Calculated properties

formula & space group & system & functional & remark & result & lab value \\
\hline
SnBaF4 & P4/nmm & indium-for-tin substitution, 1/4 substitution & r2SCAN+D3(BJ) & - & unit-cell parameter a 4.306 Å; lattice constant c 10.85 Å; average bond length at the dopant site (5 nearest neighbors) 2.185 Å; per-atom volume change ΔV/V$_{0}$ -0.462 % & - \\
HfNbN$_{2}$ & #187 & substitutional Ta on the Nb site (Ta$_\text{Nb}$), 25% Ta & GGA-PBE & - & unit-cell parameter a 3.049 Å; lattice constant c 5.554 Å; average bond length at the dopant site (6 nearest neighbors) 2.208 Å; per-atom volume change ΔV/V$_{0}$ -0.002 % & - \\
WSTe & P-6m2 & - & rev-vdW-DF2 & - & unit-cell parameter a 3.339 Å; lattice constant c 13.30 Å & - \\
ZrSSe & - & freestanding sheet & GGA-PBEsol & - & unit-cell parameter a 3.686 Å; lattice constant b 6.389 Å; mean nearest-neighbor separation 2.589 Å; thickness d from the bottommost to the topmost atom 3.025 Å; average distance from Se to its 3 nearest neighbors 2.684 Å & - \\
ω-zirconium & #191 & - & DFT-LDA & - & unit-cell parameter a 4.920 Å; lattice constant c 3.085 Å & a = 5.036, c = 3.109 Å (ω (hexagonal), metastable after pressure release) \\
CaV$_{2}$O$_{6}$ (calcium metavanadate) & #12 & - & GGA-PBEsol & - & unit-cell parameter a 10.33 Å; lattice constant b 3.621 Å; lattice constant c 7.171 Å & a = 10.063, b = 3.674, c = 7.04 Å (powder, synchrotron X-ray diffraction, on the paper's own axes) \\
Li5NCl2 & R-3m & O substituting for N, 1 in 4 & GGA-PBEsol & - & unit-cell parameter a 3.605 Å; lattice constant c 28.41 Å; average bond length at the dopant site (8 nearest neighbors) 2.099 Å; per-atom volume change ΔV/V$_{0}$ 0.151 % & - \\
AgSbSeTe & #156 & substitutional Cl on the Se site (Cl$_\text{Se}$), under -2% of biaxial strain in the (0001) plane, 1 in 9 & GGA-PBE & - & unit-cell parameter a 4.151 Å; lattice constant c 7.211 Å; average bond length at the dopant site (6 nearest neighbors) 3.132 Å; per-atom volume change ΔV/V$_{0}$ 1.668 % & - \\
Hf$_{2}$TiVN$_{4}$ & #10 & substitutional Bi on the vanadium site (Bi$_\text{V}$), 1 in 4 & GGA-PBE & - & unit-cell parameter a 5.417 Å; lattice constant b 3.170 Å; lattice constant c 5.511 Å; average bond length at the dopant site (6 nearest neighbors) 2.367 Å; per-atom volume change ΔV/V$_{0}$ 4.994 % & - \\
HgCd$_{2}$S$_{2}$Se & #156 & - & GGA-PBE & - & unit-cell parameter a 4.272 Å; lattice constant c 10.48 Å & - \\
CuCl & - & (110) film, about 9 Å thick & GGA-PBEsol & - & unit-cell parameter a 3.756 Å; lattice constant b 5.311 Å; mean nearest-neighbor separation 2.247 Å; thickness d from the bottommost to the topmost atom 7.849 Å & - \\
YGaAlN$_{3}$ & #8 & substitutional Zr on the Y site (Zr$_\text{Y}$) (site 1 of 2), 16.7% Zr & GGA-PBE & - & unit-cell parameter a 5.835 Å; lattice constant b 10.28 Å; lattice constant c 5.183 Å; average bond length at the dopant site (4 nearest neighbors) 2.180 Å; per-atom volume change ΔV/V$_{0}$ -1.000 % & - \\
PbSiGe2 & R3m & Sn substituting for Pb, 1 in 7 & GGA-PBEsol & - & unit-cell parameter a 4.161 Å; lattice constant c 20.66 Å; average bond length at the dopant site (4 nearest neighbors) 2.604 Å; per-atom volume change ΔV/V$_{0}$ -0.705 % & - \\
BaNi$_{2}$P$_{4}$ & #139 & - & GGA-PBEsol & - & unit-cell parameter a 6.509 Å; lattice constant c 5.707 Å & - \\
α-AlF3 & R-3c & Co substituting for Al, 1 in 8 & GGA-PBEsol & - & unit-cell parameter a 4.944 Å; lattice constant c 12.61 Å; average bond length at the dopant site (6 nearest neighbors) 1.897 Å; per-atom volume change ΔV/V$_{0}$ 0.650 % & - \\
AgAl & #166 & - & GGA-PBE & - & unit-cell parameter a 2.963 Å; lattice constant c 13.38 Å; density ρ 6.603 g/cm³; mean nearest-neighbor separation 2.811 Å; minimum nearest-neighbour distance 2.811 Å & - \\
TiBiFe2O6 & R3 & Pb substituting for Fe (6-fold site), 1 in 8 & GGA-PBEsol & not the ground state & unit-cell parameter a 5.365 Å; lattice constant c 14.68 Å; average bond length at the dopant site (6 nearest neighbors) 2.554 Å; per-atom volume change ΔV/V$_{0}$ 6.338 % & - \\
HfZr$_{2}$TiO$_{8}$ & #111 & - & GGA-PBE & - & unit-cell parameter a 5.101 Å; lattice constant c 5.088 Å & - \\
Ca$_{6}$SnGeO$_{2}$ & #225 & - & GGA-PBEsol & - & unit-cell parameter a 9.460 Å & - \\
RuRh$_{2}$CoAl$_{4}$ & #99 & - & GGA-PBEsol & - & unit-cell parameter a 2.942 Å; lattice constant c 11.73 Å; density ρ 7.744 g/cm³; mean nearest-neighbor separation 2.527 Å; minimum nearest-neighbour distance 2.475 Å & - \\
In2AlAs2Sb & P3m1 & Hg substituting for Al, 1 in 4 & GGA-PBEsol & - & unit-cell parameter a 4.322 Å; lattice constant c 10.71 Å; average bond length at the dopant site (4 nearest neighbors) 2.725 Å; per-atom volume change ΔV/V$_{0}$ 1.019 % & - \\
WSiC$_{2}$ & #156 & - & GGA-PBEsol & - & unit-cell parameter a 3.093 Å; lattice constant c 11.09 Å & - \\
CdBeSeTe & #156 & - & GGA-PBE & - & unit-cell parameter a 4.163 Å; lattice constant c 6.937 Å; density ρ 5.231 g/cm³; mean nearest-neighbor separation 2.405 Å; minimum nearest-neighbour distance 2.223 Å & - \\
ScBiO$_{3}$ & #161 & - & GGA-PBE & - & unit-cell parameter a 5.783 Å; lattice constant c 14.62 Å & - \\
ordered Ga$_{0.5}$Al$_{0.5}$Sb & #160 & substitutional Zn on the Ga site (Zn$_\text{Ga}$), 1 in 7 & DFT-LDA & - & unit-cell parameter a 4.296 Å; lattice constant c 21.14 Å; average bond length at the dopant site (4 nearest neighbors) 2.589 Å; per-atom volume change ΔV/V$_{0}$ -0.418 % & - \\
AsSbSTe$_{2}$ & #160 & substitutional Se on the S site (Se$_\text{S}$), 1 in 7 & GGA-PBEsol & - & unit-cell parameter a 4.027 Å; average bond length at the dopant site (6 nearest neighbors) 2.930 Å; per-atom volume change ΔV/V$_{0}$ 0.750 % & - \\
Al2PAs & P-4m2 & Ge substituting for P, 12.5% Ge & GGA-PBE & - & unit-cell parameter a 3.974 Å; lattice constant c 11.38 Å; average bond length at the dopant site (4 nearest neighbors) 2.490 Å; per-atom volume change ΔV/V$_{0}$ 1.100 % & - \\
laurite (ruthenium disulfide) & - & substitutional Se on the S site (Se$_\text{S}$), 1 in 32 & r²SCAN & - & unit-cell parameter a 5.643 Å; average bond length at the dopant site (4 nearest neighbors) 2.379 Å; per-atom volume change ΔV/V$_{0}$ 0.549 % & - \\
Ag3VO4 & P-1 & Pb substituting for Ag (4-fold site), 1 in 12 & r²SCAN & - & unit-cell parameter a 4.993 Å; lattice constant b 5.613 Å; lattice constant c 9.800 Å; average bond length at the dopant site (4 nearest neighbors) 2.505 Å; per-atom volume change ΔV/V$_{0}$ 1.986 % & - \\
HfWCGe & #160 & substitutional O on the C site (O$_\text{C}$), 1 in 7 & r²SCAN & - & unit-cell parameter a 3.229 Å; lattice constant c 19.65 Å; average bond length at the dopant site (6 nearest neighbors) 2.374 Å; per-atom volume change ΔV/V$_{0}$ 1.311 % & - \\
ordered InP$_{0.5}$As$_{0.5}$ & #1 & substitutional Sn on the In site (Sn$_\text{In}$) (site 2 of 6), 1 in 12 & GGA-PBE & - & unit-cell parameter a 4.313 Å; lattice constant b 7.442 Å; lattice constant c 11.35 Å; average bond length at the dopant site (4 nearest neighbors) 2.644 Å; per-atom volume change ΔV/V$_{0}$ 1.099 % & - \\
tetragonal TlInTe2 & I4/mcm & Mg substituting for Tl, 1 in 8 & GGA-PBE & - & unit-cell parameter a 8.676 Å; lattice constant c 7.323 Å; average bond length at the dopant site (10 nearest neighbors) 3.534 Å; per-atom volume change ΔV/V$_{0}$ -0.397 % & - \\